compound; symmetry; case; method; remark; result; experiment
FeSi-type RuGe; -; -; HSE06 hybrid DFT; -; calculated band gap 0.62 eV; band gap 0.15 eV (B20 cubic, ceramic, electrical resistivity)
3C-SiC:NV⁻ (Ge cap, C back, strain (−2, 0, 0)%); -; -; VASP (PBE); -; "zero-field splitting D 2203 MHz; rhombic splitting E 445 MHz; contact coupling a of ¹³C at C1 47.8 MHz; dipolar coupling b of ¹³C at C1 28.6 MHz"; -
La₂SmAl₆; P6/mmm, no. 191; point defect Hᵢ; r2SCAN meta-GGA; 4f moments left out; "binding energy of one added H atom 0.49 eV; volume that one added H atom takes up -1.3 Å³; change of the cell's net moment with one H atom added 0.00 μB"; -
LaPdGe; Pnma; -; r2SCAN meta-GGA; -; "density 8.01 g/cm³; energy above competing phases -39 meV/atom; cohesive energy 4.99 eV/atom; states at Fermi level 0.29 per eV per atom"; -
NaBaHTe; P-6m2, no. 187; (11-21)-oriented surface; r2SCAN+rVV10; may be polar; surface energy 0.67 J/m2; -
nickeline (NiAs); P63/mmc; (11-20) surface, no spin; DFT (PBE); -; surface energy 0.77 J/m2; -
9 um 2H-AlN with 2E15/cm3 doping; -; -; VASP (PBE); -; "breakdown voltage 4320 V; log10 of the tunnelling current at breakdown -6.94 A/cm²; field at which electrons ionise 10⁴ times per cm 5.63 MV/cm; holes' ionisation threshold 5.59 eV"; -
LuNiB₄; Cmmm, no. 65; -; DFT (PBE); -; volume 9.3 Å³/atom; -
Al₁₀Ga₃₆In₂N₄₈ doped with tin; -; -; HSE (32% exact exchange); -; energy over the unstrained binaries 22 meV per cation; -
RbCoO2; R-3m; -; HSE06 hybrid DFT; -; calculated band gap 3.89 eV; -
NiPtSi; Pnma, no. 62; (210)-oriented surface, spin-unpolarized; r2SCAN meta-GGA; -; work function 5.13 eV; -
MgPt₂; I4/mcm, no. 140; -; DFT (PBE); -; "density 14.20 g/cm³; energy above competing phases 428 meV/atom; cohesive energy 4.44 eV/atom; states at Fermi level 0.46 per eV per atom"; -
Mg₃Au; P6₃/mmc, no. 194; (21-30)-oriented surface; r2SCAN meta-GGA; -; work function 3.73 eV; -
1.1 µm of AlAs, doped to 5e16 cm⁻³; -; -; VASP (mBJ); an upper limit; log10 of the tunnelling current at breakdown -20 A/cm²; -
BaY₂NiO₅; P4/mbm, no. 127; -; r2SCAN meta-GGA; -; volume 13.1 Å³/atom; BaY2NiO5 (Immm): volume 13.63 Å³/atom (diffraction)
tetragonal γ-lithium aluminium oxide; -; ion: Li, by: interstitial, directions: 1; r2SCAN (on a learned potential's structures, which DFT didn't relax again where its forces were small, with any size correction from that potential's own relaxations); -; migration barrier for interstitial Li along the easiest path 0.30 eV; -
Al-doped 3C-SiC (10^19.5 cm⁻³) grown at 1800 °C with an anion share of 0.8; -; -; HSE06 defect energies in mass action; -; "log10 of the holes per cm³ 19.35; supersaturation -0.231 eV"; -
NV⁻ defect in diamond strained by (0, 0, +1.5)%; -; -; ΔSCF r2SCAN with transition dipole from the orbitals; -; radiative lifetime 17.3 ns; -
LiPO₃ (lithium metaphosphate); Cc, no. 9; -; r2SCAN+rVV10; -; formation energy -2.46 eV/atom; LiPO3 (monoclinic, P2/c): formation enthalpy -1254.8 kJ/mol (298 K)
lone Sn in HfO2 at Δμ(O) = −1 eV; -; -; VASP (PBEsol, Makov-Payne); Fermi level 2 eV below the conduction edge; formation energy 0.459 eV; -
SrAl2S4; Cccm; -; r2SCAN meta-GGA; -; net magnetic moment 0.00 μB/atom; -
brucite MDH; P-3m1, no. 164; (0001)-oriented surface; r2SCAN+rVV10; -; ionization energy 4.73 eV; -
Hf2IrPt4Au; P-62m; (11-20) surface; r2SCAN meta-GGA; -; surface energy 1.87 J/m2; -
K₂Bi₃F₁₁; Cm, no. 8; -; r2SCAN meta-GGA; -; "density 5.94 g/cm³; energy above competing phases 48 meV/atom"; -
NaCa₂Cu₂Si₂; Immm, no. 71; (001)-oriented surface; r2SCAN meta-GGA; -; surface energy 0.56 J/m2; -
Ta₂In₂C; R-3m, no. 166; -; r2SCAN meta-GGA; -; formation energy -0.31 eV/atom; -
ScTi₂As₃Se₆; P-31m, no. 162; -; r2SCAN meta-GGA; -; "density 4.89 g/cm³; energy above competing phases 37 meV/atom; cohesive energy 4.13 eV/atom; states at Fermi level 0.18 per eV per atom"; -
CaIr₃B₂; P6/mmm, no. 191; -; r2SCAN meta-GGA; -; formation energy -0.65 eV/atom; -
CuGaSe₂:Be (N_Be = 10^19 cm⁻³, T_growth = 880 °C, anion share = 0.62, Cu share = 1); -; -; HSE (33% exact exchange); -; acceptor level 0.0408 eV; -
Cs₂YbI₂Br₂; I4/mmm, no. 139; (110)-oriented surface; r2SCAN+rVV10; -; surface energy 0.32 J/m2; -
o-phosphoric anhydride; -; -; r2SCAN meta-GGA; -; formation energy -2.11 eV/atom; formation enthalpy -3096 kJ/mol for P4O10 (orthorhombic, 298 K)
PdS₆Br₂; P2₁/c, no. 14; (100)-oriented surface; band alignment in G0W0 (on r2SCAN's bands); -; "ionisation energy by G0W0 7.57 eV; electron affinity by G0W0 4.49 eV"; -